compound & space group & case & method & remark & result & expt. \\
\hline
tetragonal CdNaPO$_{4}$ & I-4 & (100) in-plane biaxial strain of -3% & MACE-MPA-0 (machine-learned potential) & - & volume 15.5 Å³/atom & unstrained CdNaPO4 (Pna21): volume 12.71 Å³/atom (diffraction) \\
VFe2 & I4/mmm & - & BLYP & doubtful & calculated band gap 0.00 eV & - \\
tetragonal VGaO$_{4}$ & I4$_{1}$/a & - & PET-MAD-S 1.6 (machine-learned potential) & - & lowest optical-branch frequency at the BZ center (negative for an imaginary mode) 59.42 cm^-1 & - \\
hexagonal MgBaPH & P6$_{3}$mc & (0001) in-plane biaxial strain of -3% & HSE06 & - & volume 22.1 Å³/atom & - \\
monoclinic NiCoIr$_{2}$ & C2/m & uniaxial [100] strain of +0.75% & N12 & - & volume 12.5 Å³/atom & - \\
TiCuB & P-3m1 & on the lattice of TiAuB & LDA & - & average DOS within approximately ±0.2 eV of the Fermi level 0.611 states/eV per atom & - \\
monoclinic CuW$_{7}$ & C2/m & - & EAM (force field) & - & volume 15.6 Å³/atom & - \\
monoclinic SnAg$_{2}$Cu & C2/m & - & PBEsol & - & average DOS within approximately ±0.4 eV of the Fermi level 0.305 states/eV per atom; highest zone-center phonon frequency of the computed cell 182.8 cm^-1 & - \\
tetragonal Al$_{2}$ZnAgY & I4mm & - & LDA & - & volume 18.1 Å³/atom & - \\
monoclinic In$_{2}$AlSe$_{2}$S$_{2}$ & C2/m & - & r2SCAN+D3(BJ) & - & formation enthalpy -0.76 eV/atom & - \\
hexagonal CoGe$_{2}$ & P-62m & - & r2SCAN & - & magnetic moment per atom 0.23 μB/atom & - \\
hexagonal AlAg$_{3}$ & P6$_{3}$/mmc & - & MS0 & - & average DOS within approximately ±0.2 eV of the Fermi level 0.281 states/eV per atom & - \\
hexagonal Ga$_{3}$Zn$_{2}$Ca & P6/mmm & - & PET-MAD-S 1.6 (machine-learned potential) & - & volume 18.8 Å³/atom & - \\
tetragonal SbOCl & P4/nmm & - & RS-DDH & - & calculated band gap 2.83 eV & - \\
tetragonal BiTi$_{2}$ & I4/mmm & - & PET-OMat-S (machine-learned potential) & without LO-TO splitting & highest-frequency Γ mode without LO–TO splitting 244 cm^-1 & - \\
tetragonal AlMgBa & I4/mmm & uniaxial [110] strain of +2% & r2SCAN & - & average DOS within approximately ±0.2 eV of the Fermi level 0.654 states/eV per atom; ΔE vs. the undeformed cell 1.977 meV per atom; applied uniaxial stress (σ > 0 for tension) 0.922 GPa & - \\
rhombohedral Ag$_{3}$Na$_{3}$As$_{2}$ & R-3m & - & r2SCAN & - & electron band mass 0.18 mₑ & - \\
Ca2Rh3Sb & R-3m & on the lattice of Ca2Rh3As & PBEsol & - & resistivity ρ at 300 K 31.4 μΩ·cm & - \\
trigonal Al$_{2}$Fe$_{7}$ & P-3m1 & - & r2SCAN & - & lattice constant a 4.096 Å; c 7.456 Å; D$_{calc}$ 6.819 g cm⁻³; nearest-neighbor distance averaged over all atoms 2.442 Å; minimum first-shell coordination distance d$_{min}$ of Fe 2.389 Å; largest Fe–ligand distance in the first coordination shell 2.916 Å & - \\
NaSrInF6 & P312 & - & LDA & - & calculated direct gap E$_{g}$,dir 5.654 eV & - \\
monoclinic PtSSe & C2/m & (100) in-plane biaxial strain of +1.2% & DD-RSH-CAM & - & calculated direct gap E$_{g}$,dir 1.482 eV & - \\
hexagonal Ga$_{2}$Cu$_{4}$Ti$_{3}$ & P-62m & - & PBEsol & - & bulk modulus K 145 GPa & - \\
hexagonal Zr$_{2}$CTe & P6$_{3}$/mmc & - & HSE06 & - & volume 17.9 Å³/atom & - \\
rhombohedral As$_{2}$SSe$_{2}$ & R-3m & (0001) in-plane biaxial strain of +3% & rVV10 & - & lowest optical-branch frequency at the BZ center (negative for an imaginary mode) -68.42 cm^-1 & - \\
cubic TiZn$_{6}$O$_{8}$ & Fm-3m & - & r2SCAN & - & volume 10.3 Å³/atom & - \\
orthorhombic BeCdSSe & Pmn2$_{1}$ & - & PET-OMat-S (machine-learned potential) & - & volume 21.3 Å³/atom & - \\
tetragonal In$_{2}$MgSe$_{4}$ & I-42m & - & PBEsol & - & lowest optical-branch frequency at the BZ center (negative for an imaginary mode) 62.53 cm^-1 & - \\
triclinic Ga$_{2}$ZnSTe$_{2}$Se & P1 & ε$_{biax}$ = +1.6% in the (100) plane, all other strains zero & PBEsol & - & ΔE vs. the undeformed cell 3.802 meV per atom; ⟨σ$_{∥}$⟩ (tension positive) 1.415 GPa & - \\
cubic MoV$_{4}$Zr & F-43m & - & GAM & - & calculated band gap 0.00 eV & - \\
tetragonal InNbZr & I4mm & - & r2SCAN+SOC & - & average DOS within approximately ±0.2 eV of the Fermi level 1.065 states/eV per atom; average Fermi velocity 2.412 10⁵ m/s & - \\
orthorhombic Au$_{8}$TiTa & Cmmm & - & PBEsol & - & calculated band gap 0.00 eV & - \\
B3 AlSb & - & (111) in-plane biaxial strain of -1% & r2SCAN & - & lattice constant a 6.153 Å; D$_{calc}$ 4.241 g cm⁻³; nearest-neighbor distance averaged over all atoms 2.661 Å; minimum first-shell coordination distance d$_{min}$ of Sb 2.661 Å; largest Sb–ligand distance in the first coordination shell 2.675 Å; strain along the (111) plane normal 0.524 % & unstrained AlSb (F-43m): density 4218 kg/m³ (298 K); unstrained AlSb (zincblende, F-43m): a = 6.136 Å (298 K) \\